{"formula": "rhombohedral ZnSiBiSb", "sg": "R3m, #160", "xc": "DFT (PBEsol)", "net spin moment [μB/atom]": 0.00}
{"formula": "orthorhombic BaZnO2", "sg": "Cmcm, #63", "expt.": "BaZnO2 (P3121): volume = 16.84 Å³/atom (diffraction)", "xc": "r2SCAN meta-GGA", "cell volume per atom [Å^3/atom]": 15.5}
{"formula": "cubic CaMg3O4", "sg": "Pm-3m, #221", "xc": "r²SCAN+rVV10", "net spin moment [μB/atom]": 0.00}
{"formula": "Sr3Ga2O6", "sg": "I4/mmm", "xc": "r2SCAN meta-GGA", "depth of the in-gap state of the self-trapped hole [eV]": 0.86, "EST (hole) [eV]": 0.25, "O-site self-trapped hole (STH) level above the valence band edge [eV]": 0.86}
{"formula": "DyPtBi", "sg": "F-43m", "case": "interstitial S", "xc": "r2SCAN meta-GGA", "remark": "4f moments left out", "S binding energy (one added atom) [eV]": -0.60, "relaxation volume Ω_rel of an interstitial sulfur atom [Å3]": 17.3, "Δμ_tot of the cell upon incorporation of a single S atom [μB]": 0.00}
{"formula": "Cu16MgCd7Si8S32", "sg": "Cm", "xc": "HSE06 hybrid DFT", "net spin moment [μB/atom]": 0.00}
{"formula": "tetragonal Rb2ZnSnSe4", "sg": "I-4, #82", "xc": "r2SCAN meta-GGA", "calculated band gap [eV]": 1.84}
{"formula": "cubic SrTiO3", "case": "(110)-oriented surface", "expt.": "SrTiO3 (Pm-3m): electron affinity = 3.9 eV; SrTiO3 (cubic perovskite, Pm-3m): ionisation energy = 7.5 eV ((001) face, photoelectron spectroscopy)", "xc": "r²SCAN+rVV10", "semilocal EA [eV]": 4.18, "ionization potential (semilocal DFT) [eV]": 6.45}
{"formula": "monoclinic Ti3Ta2C4", "sg": "C2/m, #12", "case": "(40-1)-oriented surface", "xc": "r2SCAN meta-GGA", "WF [eV]": 3.76}
{"formula": "hexagonal CaRh6GeP3", "sg": "P-6m2, #187", "xc": "r2SCAN meta-GGA", "E_form [eV atom⁻¹]": -0.87}
{"formula": "orthorhombic TlSO3F", "sg": "Pnma, #62", "xc": "HSE06 hybrid DFT", "E_form [eV atom⁻¹]": -1.51}
{"formula": "LiSbF4", "sg": "P21/c", "xc": "HSE06 hybrid DFT", "calculated direct gap Eg^dir [eV]": 6.43}
{"formula": "hexagonal Zr4AlN2", "sg": "P6_3/mmc, #194", "case": "(10-13)-oriented surface", "xc": "r2SCAN meta-GGA", "WF [eV]": 3.79}
{"formula": "Ag2BeSiS4", "sg": "Pc", "case": "elements: metals", "xc": "r2SCAN meta-GGA", "ΔE for the lowest-energy site swap of two unlike atoms [eV]": 1.28}
{"formula": "cubic Rh3BiH", "sg": "Pm-3m, #221", "case": "(111)-oriented surface", "xc": "BEEF-vdW, on RPBE's structures", "E_ads(H) from BEEF-vdW [eV]": -0.57, "E_ads of OOH (BEEF-vdW) [eV]": 3.00, "BEEF-vdW adsorption energy difference E_ads(H) − E_ads(OOH) [eV]": -3.57}
{"formula": "Ca2Ga3", "sg": "Immm", "xc": "r2SCAN meta-GGA", "rigidity modulus [GPa]": 31, "E-modulus [GPa]": 76}
{"formula": "2H-BaCoO3", "sg": "P63/mmc", "xc": "r²SCAN+U", "E_form [eV atom⁻¹]": -1.96}
{"formula": "triclinic Bi8Ge7TcTe20", "sg": "P1, #1", "xc": "r²SCAN+rVV10", "cell volume per atom [Å^3/atom]": 31.0}
{"formula": "cubic In2Ti2O7", "sg": "Fd-3m, #227", "xc": "r2SCAN meta-GGA", "rigidity modulus [GPa]": 66, "E-modulus [GPa]": 180}
{"formula": "cubic MgAuZn2", "sg": "Fm-3m, #225", "xc": "r2SCAN meta-GGA", "ρ_calc [g/cm3]": 9.33, "energy relative to competing phases [meV atom⁻¹]": 87, "cohesive energy [eV atom⁻¹]": 2.25, "density of states at the Fermi level [per eV per atom]": 0.19}
{"formula": "monoclinic Ge2Te3", "sg": "C2/m, #12", "xc": "r²SCAN+rVV10", "net spin moment [μB/atom]": 0.00}
{"formula": "Mn3N", "sg": "P6322", "expt.": "Mn3N (phase not stated): formation enthalpy = -31.2 kcal/mol, or -0.338 eV/atom (298 K)", "xc": "r2SCAN meta-GGA", "E_form [eV atom⁻¹]": -0.33}
{"formula": "trigonal Ti2V4O9", "sg": "P-3c1, #165", "case": "(0001)-oriented surface", "xc": "r²SCAN+U", "E_surf [J/m2]": 1.55}
{"formula": "Ca4NF5", "sg": "P2/m", "xc": "PBEsol ΔSCF, scaled to measurement", "estimated energy of the first Ce³⁺ 4f–5d absorption band [eV]": 2.84}